crystal	space group	system	method	remark	result	expt.
ZrPbSi3Ge5	P1	-	DFT-PBEsol	-	N(E) within ~0.2 eV of EF 0.405 states/eV per atom	-
YIn4N5	C2/m	-	DFT-PBEsol	-	lowest optical-branch frequency at the BZ center (negative for an imaginary mode) 111.2 cm⁻¹	-
SnSi5C6	P3m1, No. 156	-	SCAN	-	calculated energy gap 1.0 eV	-
Ga5AlN6	P3m1, No. 156	-1.5% biaxial strain in the (0001) plane, other dimensions held	PET-OMat-S+D3(BJ) (machine-learned potential)	-	strain-induced change in total energy 7.521 meV/atom; average in-plane stress (tensile positive) -7.411 GPa	-
Au2BrI	Amm2	-1% biaxial strain in the (010) plane	PBE+D3	-	DOS(EF) 0.085 states/eV per atom	-
Ge5Si7	Cm, No. 8	-	GFN1-xTB (tight binding)	-	K0 79 GPa	-
Ga3P2As	P3m1	-	DFT-PBE	-	density 4.401 g cm⁻³; mean distance to the closest neighbouring atom 2.397 Å; cell parameter a 3.950 Å; lattice parameter c 9.664 Å; mean distance d_avg of the 4 nearest atoms from the Ga site 2.418 Å	-
WAs2	C2/m, No. 12	-	PET-OMAD-S (machine-learned potential)	-	ΔEf -0.1 eV per atom	-
zinc-blende GaN	F-43m, No. 216	-	DFT (r2SCAN)	-	mean atomic volume 11 Å³/atom	GaN (P63mc): volume = 11.52 Å³/atom (diffraction)
InAl3P4	Pm, No. 6	at 0.5 GPa	DFT-PBEsol	doubtful	average electron effective mass 0.31 m₀	-
Hf4SSe7	Cm	-	PBE+D3(BJ)	-	distance from selenium to the closest atom in its first coordination shell 2.663 Å; largest Se–ligand distance in the first coordination shell 2.682 Å	-
NaCl-type LaAs	-	+1.5% uniaxial strain along [110], other dimensions held	DFT-PBE	-	calculated energy gap 0.0 eV	-
Al5PAs4	R3m, No. 160	+0.5% biaxial strain in the (0001) plane	vdW-DF-cx	-	mean atomic volume 23 Å³/atom	-
Mg3Zn5O8	Pm	+2% uniaxial strain along [001]	MACE-MPA-0 (machine-learned potential)	-	strain-induced change in total energy 1.650 meV/atom; uniaxial stress (+ tensile, − compressive) 2.171 GPa	-
LaYAl2O6	R32, No. 155	-1.2% biaxial strain in the (0001) plane	DFT-PBEsol	-	directionally averaged hole effective mass (harmonic mean) 1.642 m₀; strain-induced change in total energy 4.769 meV/atom; average in-plane stress (tensile positive) -5.846 GPa	-
In4GaP4As	Cm	+2% biaxial strain in the (001) plane	RPBE	-	calculated energy gap 0.5 eV	-
GeSi3	R3m	+3% biaxial strain in the (0001) plane	DFT-PBE	-	εzz (z normal to the (0001) plane) -1.083 %	-
RuO4	P-43n, No. 218	at 0.5 GPa	rev-vdW-DF2	-	mean atomic volume 15 Å³/atom	-
CuAu-ordered AlGaAs2	P-4m2, No. 115	+3% biaxial strain in the (110) plane	GW (G0W0 from LDA)	-	calculated energy gap 0.8 eV	-
ScNaZr2O6	I-42m, No. 121	-	DFT-PBEsol	-	ΔEf -3.1 eV per atom	-
tetragonal BaTiO3	P4mm, No. 99	-	hybrid DFT (HSE06)	-	calculated energy gap 3.2 eV	band gap = 3.3 eV (perovskite, approximate)
γ-CuBr	F-43m, No. 216	+1.6% uniaxial strain along [110]	PET-MAD-S 1.6 (machine-learned potential)	-	lowest optical-branch frequency at the BZ center (negative for an imaginary mode) 132.5 cm⁻¹	-
GeSi4C5	I-4m2, No. 119	-	DFT-PBE	-	cell parameter a 3.128 Å; lattice parameter c 22.10 Å; density 3.763 g cm⁻³; mean distance to the closest neighbouring atom 1.907 Å; distance from germanium to the closest atom in its first coordination shell 1.969 Å; largest Ge–ligand distance in the first coordination shell 1.969 Å	-
Ca2HfZrO6	P4/mmm, No. 123	-	DFT (r2SCAN)	doubtful	directionally averaged hole effective mass (harmonic mean) 1.317 m₀	-